According to DFT-r2SCAN, V₃Fe₂Pt₃ in Immm, no. 71 has an energy of formation of -0.4 eV per atom.

At the DFT-r2SCAN level, HfTi₂Sn in Cmcm, no. 63 shows a field gradient Vzz (Hf) of -9.22 ×10²¹ V/m², a field gradient's asymmetry (Hf) of 0.03, a quadrupole coupling size (Hf) of 751 MHz, a highest NQR line (Hf) of 161 MHz, a field gradient Vzz (Sn) of -0.86 ×10²¹ V/m² and a field gradient's asymmetry (Sn) of 0.11.

At the DFT-r2SCAN level, CsCl-type ZrRu shows an energy of formation of -0.7 eV per atom. When it is measured, the formation enthalpy is -137 kJ/mol (calorimetry).

According to DFT-r2SCAN, NiRh₂S₂ in Ibam, no. 72 has a nearest neighbours (Rh–S) of 2.25 Å and a nearest neighbours (Ni–S) of 2.27 Å.

According to DFT-r2SCAN, NiCu₃ in Pm3̄m, no. 221 has a mean Bader basin volume (Ni) of 11.4 Å³ and a mean Bader basin volume (Cu) of 11.1 Å³.

According to r²SCAN with spin–orbit coupling, La4O4ICl3 in P4mm has a r2SCAN gap with the coupling of 3.63 eV.

According to DFT-r2SCAN, MgNiSn₂ in Cmcm, no. 63 has a states at the Fermi level per eV per atom of its element (Ni 3d) of 0.45, a states at the Fermi level per eV per atom of its element (Sn 5s) of 0.13 and a states at the Fermi level per eV per atom of its element (Sn 5p) of 0.26.

At the r²SCAN+U level, FeSnWO₆ in C2/c, no. 15 shows a Curie Weiss temperature of -4.6 K.

According to r²SCAN+rVV10, Ba₂MgIn₂As₄ in C2/m, no. 12 has a distance to the next valence band of 1.21 eV.

According to r²SCAN shifted to the HSE06 gap, half-Heusler ScNiBi in F-43m has a refractive index at long wavelengths of 4.30, an electronic permittivity of 18.5, a refractive index at 589 nm of 4.82, an onset of direct absorption at 1 per μm of 1.30 eV, a theoretical onset above band gap of 1.04 eV and an onset of direct absorption at 10 per μm of 1.33 eV.

At the r²SCAN+rVV10 level, ZrTeS₂ in P2₁/m, no. 11 shows a mean Bader basin volume (Zr) of 12.8 Å³, a mean Bader basin volume (Te) of 33.1 Å³ and a mean Bader basin volume (S) of 23.7 Å³.

At the DFT-r2SCAN level, Ca3Ga2As4 in C2/c shows a theoretical band gap of 1.0 eV.

According to DFT-r2SCAN, Sr₂ThZrN₄ in P2/m, no. 10 has a mean electron mass of 0.36 electron masses.

At the DFT-r2SCAN level, MgNi₃Zn₂ in P4/mmm, no. 123 shows a shear modulus of 65.1 GPa, a Young's modulus of 169 GPa, a Poisson ratio of 0.29, a density of 7.48 g/cm³, a hydrostatic bulk modulus of 136 GPa and a universal anisotropy index of 2.1.

At the r²SCAN+rVV10 level, C₂₆H₁₈Cl₆N₂O₂ in P1̄, no. 2 shows an energy of formation of -0.1 eV per atom.

According to DFT-r2SCAN, BaCuAuGe₂ in I4̄m2, no. 119 has a states at the Fermi level per eV per atom of its element (Ba 5d) of 0.38, a states at the Fermi level per eV per atom of its element (Cu 3d) of 0.14, a states at the Fermi level per eV per atom of its element (Au 5d) of 0.11, a states at the Fermi level per eV per atom of its element (Ge 4s) of 0.043 and a states at the Fermi level per eV per atom of its element (Ge 4p) of 0.44.